{"formula": "Au", "case": "slab model of the (111) surface, ~12 Å thick, outermost Au replaced by Fe", "xc": "GGA-PBEsol", "mean density of states in a window of roughly ±0.2 eV centred on EF [states/eV per atom]": 1.016, "degree of spin polarisation around EF [%]": -69.00, "max. atomic spin moment ms [Bohr magnetons]": 3.045}
{"formula": "LiBeAs", "sg": "P4/nmm", "case": "(100) surface, film 7.5 angstroms in thickness", "xc": "GGA-PBE", "remark": "doubtful: it includes the strain energy of another functional's geometry", "surface energy σ [J/m2]": 0.59}
{"formula": "SrPbCl4", "sg": "R-3m", "case": "(11-20) surface, 5.0 Å film", "xc": "GGA-PBE", "surface energy σ [J/m2]": 0.13}
{"formula": "Ti₂Cu₁₂AlNi", "sg": "Fmm2", "xc": "GGA-PBEsol", "average volume per atom [Å³ per atom]": 12.0}
{"formula": "AlAs", "xc": "PET-OMAD-S+D3(BJ) (machine-learned potential)", "average volume per atom [Å³ per atom]": 22.2, "observed": "volume 22.67 Å³/atom (diffraction)"}
{"formula": "NbWS₄", "sg": "Cm", "case": "two-dimensional crystal, 1 layer thick", "xc": "PBE+D3(BJ)", "cleaving energy [J/m2]": 0.59}
{"formula": "Sc₃CuAu₂Si₃", "sg": "Amm2", "xc": "r²SCAN", "remark": "doubtful: it includes the strain energy of another functional's geometry", "formation energy from the elements [eV per atom]": -0.77}
{"formula": "ZrSeTe", "sg": "P3m1", "case": "sheet, 3 layers", "xc": "DFT-LDA", "remark": "doubtful", "work function φ [eV]": 5.13}
{"formula": "hexagonal Laves phase Be₂V", "case": "(10-10) surface, film 3.8 angstroms in thickness", "xc": "GGA-PBE", "mean density of states in a window of roughly ±0.2 eV centred on EF [states/eV per atom]": 0.793}
{"formula": "TaWTe4", "sg": "P-6m2", "xc": "WC", "mean density of states in a window of roughly ±0.4 eV centred on EF [states/eV per atom]": 0.449}
{"formula": "Mg₆Al₂ScGaO₁₂", "sg": "Pm", "xc": "GGA-PBEsol", "formation energy from the elements [eV per atom]": -2.71}
{"formula": "ordered MoSe₁.₂₅S₀.₇₅", "sg": "Cm", "xc": "GFN1-xTB (tight binding)", "remark": "doubtful: it relaxed to a cell whose proportions differ from the given one's by over 8%", "theoretical widest DOS gap near the Fermi level EF [eV]": 0.963, "theoretical HOMO-LUMO gap [eV]": 0.963}
{"formula": "SnSeS", "case": "(110) film, about 8 Å thick ({100} on the underlying cubic axes)", "xc": "r²SCAN", "ionization potential [eV]": 6.02}
{"formula": "TiRh", "sg": "R-3m", "case": "(11-20) surface, 7.3 Å film", "xc": "vdW-DF-cx", "work function φ [eV]": 4.01}
{"formula": "rock-salt ScSb", "case": "(001) surface, film 8.8 angstroms in thickness", "xc": "GGA-PBE", "mean NN distance [angstrom]": 2.893, "slab thickness between the outermost nuclei [angstrom]": 6.115, "minimum interatomic distance [angstrom]": 2.835}
{"formula": "LaCuOS", "sg": "P4/nmm", "case": "(100) surface, film 4.0 angstroms in thickness", "xc": "GGA-PBE", "ionization potential [eV]": 4.25}
{"formula": "6R-CaSi2", "sg": "R-3m", "case": "(11-20) surface, 7.7 Å film", "xc": "GGA-PBEsol", "mean NN distance [angstrom]": 2.508, "slab thickness between the outermost nuclei [angstrom]": 6.297, "minimum interatomic distance [angstrom]": 2.275}
{"formula": "alpha-cristobalite SiO₂", "xc": "HSE06@PBE", "theoretical bandgap energy [eV]": 7.57, "observed": "SiO2 (phase not stated): band gap 9.0 eV (300 K)"}
{"formula": "BaSr3F4I4", "case": "sheet", "xc": "PBE+D3(BJ)", "remark": "doubtful", "ionization potential [eV]": 6.79}
{"formula": "RuO2", "sg": "P42/mnm", "case": "(001) surface, 4.7 Å film", "xc": "MACE-MPA-0 (machine-learned potential)", "surface energy σ [J/m2]": 1.74}
{"formula": "MgCd₂S₃", "sg": "P6₃mc", "case": "indium substitutional on cadmium (InCd) (site 2 of 2), sublattice concentration 1/12", "xc": "r²SCAN", "remark": "doubtful: the moment doesn't fit the electron count, so bands are partly filled on this k-mesh", "theoretical widest DOS gap near the Fermi level EF [eV]": 1.637, "theoretical HOMO-LUMO gap [eV]": 0.000}
{"formula": "HfNb₂CN₂", "sg": "Immm", "case": "(001) surface, film 14.1 angstroms in thickness", "xc": "PET-OMat-S (machine-learned potential)", "surface energy σ [J/m2]": 1.80}
{"formula": "MgScAlO₄", "sg": "R3m", "xc": "revPBE", "remark": "doubtful: it includes the strain energy of another functional's geometry", "formation energy from the elements [eV per atom]": -2.98}
{"formula": "Sc3Y2N5", "sg": "I4/mmm", "xc": "GGA-PBE", "formation energy from the elements [eV per atom]": -1.76}